ZnBa2TeO6 (Fm-3m) by GW (G0W0 from r2SCAN) -> calculated energy band gap 3.11 eV [experimental value: ZnBa2TeO6 (12-layer polytype, R-3m): band gap 3.52 eV (powder, UV-visible absorption)]
GaMnTi2 (P4/mmm) by r2SCAN -> number of 3d electrons per titanium atom in filled states 2.9, Ti 3d-band center vs. E_F (occupied states) -2.05 eV, number of 3d electrons per manganese atom in filled states 6.0, Mn 3d-band center vs. E_F (occupied states) -1.81 eV, number of 4s electrons per gallium atom in filled states 1.2, Ga 4s-band center vs. E_F (occupied states) -7.23 eV
CuMn5Br12 (C2/m) by r2SCAN+U+rVV10 -> total magnetic moment per atom 0.00 μB per atom
Y2MnFeGe2C (Cm) by r2SCAN -> volume dependence of the magnetic moment, ∂ln m/∂ln V 1.57, incompressibility K 96.3 GPa
La2ScPt4Sn3 (P-4m2) by r2SCAN -> colour parameter L* 72, a* value 2, b* value 6, CIELAB chroma 7
Ga2RhLa (Cmcm) by r2SCAN -> number of 5d electrons per lanthanum atom in filled states 2.1, La 5d-band center vs. E_F (occupied states) -2.83 eV, number of 4f electrons per lanthanum atom in filled states 0.2, La 4f-band center vs. E_F (occupied states) -1.84 eV, number of 4d electrons per rhodium atom in filled states 8.3, Rh 4d-band center vs. E_F (occupied states) -2.75 eV
Y4Ge7 (C2221) by r2SCAN -> DOS at the Fermi level 0.29 per eV per atom
NiFeHf4 (I422) by r2SCAN -> V_zz at the Hf nucleus 18.2 ×10²¹ V/m², hafnium electric field gradient (EFG) asymmetry parameter 1, unsigned quadrupole coupling constant (QCC) of Hf 1485 MHz, Hf NQR frequency ν_NQR (highest line) 284 MHz, V_zz at the Fe nucleus -2.61 ×10²¹ V/m², iron electric field gradient (EFG) asymmetry parameter 0.03
InPd4Ca2Si3 (P-4m2) by r2SCAN -> Re(ε) at 633 nm -10, imaginary part of the dielectric constant at a wavelength of 633 nm 13
Zn2CuIrBa4 (P-6m2) by r2SCAN+rVV10 -> minimum copper–zinc bond distance d_min 2.57 Å, minimum iridium–zinc bond distance d_min 2.57 Å, minimum barium–iridium bond distance d_min 3.30 Å, minimum barium–zinc bond distance d_min 3.30 Å
In3PtIrY3 (P-6) by r2SCAN -> elastic stiffness C11 137 GPa, elastic stiffness C12 68.8 GPa, elastic stiffness C13 69.4 GPa, elastic stiffness C33 115 GPa, elastic stiffness C44 52.2 GPa
Al8Mg3Sr (P3m1) by r2SCAN -> ρλ product along the least favorable axis 19.8 ×10⁻¹⁶ Ω m²